{"compound": "monoclinic discandium trisulfide", "space_group": "C2/m", "system": "uniaxially strained by -2.25% along [010]", "method": "r2SCAN", "computed smallest direct gap [eV]": 1.612, "experiment": "unstrained Sc2S3 (Fddd): band gap = 2.53 eV (powder, diffuse reflection spectroscopy)"}
{"compound": "rhombohedral Nb1 Rb3 Se1 Te3", "space_group": "R3m", "method": "evGW0@r2SCAN", "computed smallest direct gap [eV]": 2.914}